r²SCAN predicts that V2CrOs2Si (P-3m1) has a volumetric mass density of 12.15 g/cm3, an E_coh per atom of 6.05 eV/atom and a DOS(EF) of 0.203 per eV per atom.
r2SCAN+U predicts that Li2CuUO4 (I-4m2) has a volumetric mass density of 7.38 g/cm3.
In experiments on ZrO2 (P21/c), the volume is 11.72 Å³/atom (diffraction). vdW-DF3-opt2 gives ZrO2 (Pbcn) a cell volume per atom of 12.4 A^3/atom.
rev-vdW-DF2 predicts that IrI2F2 (Cmmm) has a cell volume per atom of 20.4 A^3/atom.
r²SCAN gives palladium cobalt oxide delafossite a net spin moment of 0.00 μB/atom.
r²SCAN predicts that YSiH (I41/amd) has a volumetric mass density of 4.35 g/cm3, an energy relative to the most stable decomposition products of 9 meV/atom and a DOS(EF) of 0.18 per eV per atom.
Boltzmann equation in PET-MAD, on a structure that the potential relaxed and DFT didn't predicts that cesium beryllium borate fluoride (R32) (temperature: 300) has an off-diagonal share of the lattice thermal conductivity at 300 K in an MLIP-based BTE calculation of 8 %, a four-phonon scattering rate normalized to the total rate for heat-carrying phonons at 300 K (BTE with MLP force constants) of 20 % and a phonon mean free path at 50% cumulative lattice thermal conductivity at 300 K (BTE, machine-learning potential) of 5.0 nm.
PBEsol predicts that Pt7Al (P4/mmm) has an electron-phonon resistivity at 300 K of 21.6 μΩ-cm.
r2SCAN+rVV10 predicts that Sc(SCN)S (P21/m) has a heat of formation of -0.94 eV/atom.
vdW-DF-cx predicts that KBi (Pmma) has a volumetric mass density of 6.03 g/cm3, an energy relative to the most stable decomposition products of 14 meV/atom and a DOS(EF) of 0.32 per eV per atom.
r2SCAN+rVV10 with independent particles and r2SCAN+rVV10's gap, at long wavelengths gives MgIn2SnP4 (I-4) a Δn(ω→0) in the IPA of 0.005 and a zero-frequency IPA refractive index n(0) of 3.06.
r2SCAN, from the optical spectrum gives CaGeB (P-6m2) a Drude plasma frequency of 4.62 eV.